Computed values

We ran DFT (PBEsol) on intermetallic Mg10ZnPb (P-62m, #189) ((0001) biaxial strain, ε = +1.5%) and found that its a-axis lattice constant is 5.578 angstrom, its lattice parameter c is 10.01 angstrom, its mass per unit volume is 3.175 g/cm³, its mean NN distance is 3.064 angstrom, its minimum first-shell distance around Zn is 3.009 angstrom and its longest center-to-vertex distance in the Zn coordination polyhedron is 3.220 angstrom.
When O6Si2Ti (C2, #5) ((001) biaxial strain, ε = -2.4%) is calculated with PBE0, the calculated minimum direct band gap is 6.980 eV.
We ran vdW-DF-cx on Ga2NP (P-6m2, #187) and found that its V/N is 19.8 Å³/atom.
When ordered MoS0.5Se1.5 (P3m1, #156) ((0001) biaxial strain, ε = +1%) is calculated with r2SCAN+D3(BJ), the V/N is 20.1 Å³/atom.
When ordered Hf0.5Zr0.5N (P-3m1, #164) (-1.5% axial strain in the [11-20] direction) is calculated with DFT (r2SCAN), the mean transverse strain ε_trans is 0.313 %.
When lanthanum scandium aluminum oxide (La2ScAlO6) (P4/mmm, #123) is calculated with DFT (PBE), the ΔEf is -3.27 eV/atom.
We ran HSE06@PBE on a 2D sheet of sodium hexachloroniobate (+3% in-plane biaxial strain) and found that its calculated minimum direct band gap is 4.022 eV.
We ran DFT (PBE) on 2H-CuInO2 (P63/mmc) and found that its calculated minimum direct band gap is 0.589 eV.
When Sn2BiTaO6 (R-3) (on the lattice of Pb2BiTaO6) is calculated with DFT (r2SCAN), the mean NN distance is 2.112 angstrom and the ⟨d⟩ from the Sn site to its 6 NNs is 2.472 angstrom.
When ordered Hf0.25Zr0.75Se2 (P-43m, #215) (under an applied pressure of 0.5 GPa) is calculated with DFT (PBEsol), the V/N is 23.0 Å³/atom.
We ran DFT (PBE) on α-KHF2 (I4/mcm) (-1.5% uniaxial strain along [100]) and found that its V/N is 14.2 Å³/atom. Experiment gives unstrained KHF2 (I4/mcm) a volume of 13.68 Å³/atom (diffraction).
When silver mercury indium selenide (AgHg2InSe4) (Cm, #8) is calculated with DFT (r2SCAN), the V/N is 28.9 Å³/atom.
We ran MACE-MPA-0 (machine-learned potential) on C5GePb5Sn (Cm, #8) and found that its arithmetic mean of the Voigt and Reuss shear moduli is 34.48 GPa, its Hill Young's modulus EH is 89.84 GPa, its VRH Poisson's ratio is 0.303, its polycrystalline longitudinal sound velocity is 3.721 km s⁻¹, its aggregate shear-wave velocity VS is 1.979 km s⁻¹ and its ΘD (elastic) is 241.6 K.
We ran DFT (PBE) on lanthanum iron aluminum oxide (La2FeAlO6) (P4/mmm, #123) (under an applied pressure of 10 GPa) (remark: doubtful) and found that its max. atomic spin moment ms is 2.044 μ_B.
We ran rev-vdW-DF2 on Re2WTiTe8 (Pm) and found that its calculated electronic band gap is 0.00 eV.
We ran PET-OMat-S (machine-learned potential) on Pb6S3SeTe2 (P2/m, #10) ((001) biaxial strain, ε = -1.5%) and found that its V/N is 30.0 Å³/atom.